Simulation summary

According to DFT (r2SCAN), NiV2N2 in I4/mmm, no. 139 has a highest magnetic moment on any atom of 0.88 Bohr magnetons, a spontaneous magnetization of 0.00 T, an abs(P(EF)) of 0.0 % and an energetic preference for ferromagnetism over the lowest-lying alternative ordering of -52 meV per magnetic atom. According to r2SCAN+rVV10, OsOF3 in I4/m, no. 87 has a theoretical density of 7.07 g/cc and an atomization energy per atom of 4.47 eV atom⁻¹. At the r2SCAN+rVV10 level, Ba3Ca3GaBi2 in P-62m shows an E_f of -0.8 eV atom⁻¹. According to DFT (PBE), CaMnF5 in C2/c, no. 15 has a highest magnetic moment on any atom of 3.13 Bohr magnetons, a spontaneous magnetization of 0.00 T and an energetic preference for ferromagnetism over the lowest-lying alternative ordering of -40 meV per magnetic atom. According to DFT (r2SCAN), TiNb2WC4 in P3m1 has a calculated bandgap of 0.0 eV. Experiment gives PdHg (P4/mmm) a density of 15.09 g/cm³ (potarite, tetragonal, from X-ray cell). At the DFT (r2SCAN) level, potarite (PdHg) in P4/mmm shows a theoretical density of 14.57 g/cc, an atomization energy per atom of 2.51 eV atom⁻¹ and a total DOS at the Fermi energy of 0.247 per eV per atom. According to DFT (r2SCAN), RbAgF4 in C2/m, no. 12 has a theoretical density of 3.92 g/cc, a decomposition energy (negative if stable) of 29 meV atom⁻¹ and an atomization energy per atom of 3.08 eV atom⁻¹. According to HSEsol, HfIBr2 in Amm2, no. 38 has a net magnetization of 0.0 μB per atom. According to DFT (r2SCAN), Y7Mg3H8 in P4/mmm, no. 123 has an atomic volume of 17 Å³ per atom. According to DFT (PBE), BaVO3 in Pm-3m has an atomic volume of 12 Å³ per atom. According to HSE06 under pressure (with r2SCAN's cells and pressures), silver tetrafluoroaurate in C2/m, no. 12 has a volume deformation potential aV of the HSE06 gap of 4.04 eV and a HSE06 volume deformation potential of the minimum direct band gap of 3.59 eV. According to r2SCAN+rVV10, Ca3Mn2ZnP4 in P3m1, no. 156 has an E_f of -1.0 eV atom⁻¹. At the DFT (PBE) level, LiMnNiSi in F-43m shows a net magnetization of 1.0 μB per atom. According to DFT (r2SCAN), Ti2NbAl in Fm-3m, no. 225 has a theoretical density of 5.35 g/cc, a decomposition energy (negative if stable) of 54 meV atom⁻¹, an atomization energy per atom of 5.09 eV atom⁻¹ and a total DOS at the Fermi energy of 0.84 per eV per atom. In the lab, CaAg (Cmcm) shows a volume of 27.05 Å³/atom (diffraction). According to DFT (r2SCAN), CaAg in Cmcm, no. 63 has an atomic volume of 27 Å³ per atom. At the hybrid DFT (HSE06) level, arsenic anhydride in I2_13, no. 199 shows a calculated bandgap of 4.6 eV. According to DFT (r2SCAN), Lu2HfRe5Al in C2/m, no. 12 has a net magnetization of 0.0 μB per atom. According to hybrid DFT (HSE06), Lu2Hf3O9 in Cm, no. 8 has a calculated lowest direct bandgap of 5.71 eV. At the r2SCAN0 level, KSmF4 in Pnma, no. 62 shows a theoretical density of 5.10 g/cc and a decomposition energy (negative if stable) of -29 meV atom⁻¹. According to hybrid DFT (HSE06), SrHgHf2O6 in Imm2 has a calculated lowest direct bandgap of 3.13 eV. According to DFT (r2SCAN), YScIr4B4 in F222, no. 22 has an atomic volume of 14 Å³ per atom. According to r2SCAN+U, Mg2Ni3O8 in C2/m, no. 12 (nonmagnetic calculation) has a theoretical density of 4.68 g/cc. According to r2SCAN+rVV10, Ba3B4O8Cl2 in P2/c has an E_f of -2.9 eV atom⁻¹. At the hybrid DFT (HSE06) level, RbPdAuS2 in C2/m shows a calculated bandgap of 2.2 eV. According to DFT (r2SCAN), LiEu2ZnIn2 in P-6m2, no. 187 has an E_f of -0.4 eV atom⁻¹. At the DFT (r2SCAN) level, MnPt7 in Fm-3m shows an E_f of -0.3 eV atom⁻¹. At the hybrid DFT (HSE06) level, LiMn(O2)(PO4) in P4_2/m, no. 84 shows a calculated bandgap of 2.4 eV. According to DFT (PBE), Ca2Sc3Ge2Si2 in P2_1/c, no. 14 has an E_f of -0.7 eV atom⁻¹. At the DFT (PBE) level, Sc6NiSbTe in P-6, no. 174 shows a highest magnetic moment on any atom of 0.12 Bohr magnetons, a spontaneous magnetization of 0.08 T, an abs(P(EF)) of 3 % and an energetic preference for ferromagnetism over the lowest-lying alternative ordering of 2 meV per magnetic atom. According to r2SCAN+rVV10, manganese(IV) selenite in P2_1/c, no. 14 has a theoretical density of 4.22 g/cc, a decomposition energy (negative if stable) of -50 meV atom⁻¹ and an atomization energy per atom of 4.13 eV atom⁻¹. According to DFT (r2SCAN), GdFeNi5Si4 in Amm2, no. 38 has a shear modulus G of 83 GPa and a Young's modulus of 214 GPa. At the r2SCAN+rVV10 level, Cs4FeTe2I2 in Immm shows a calculated lowest direct bandgap of 1.60 eV.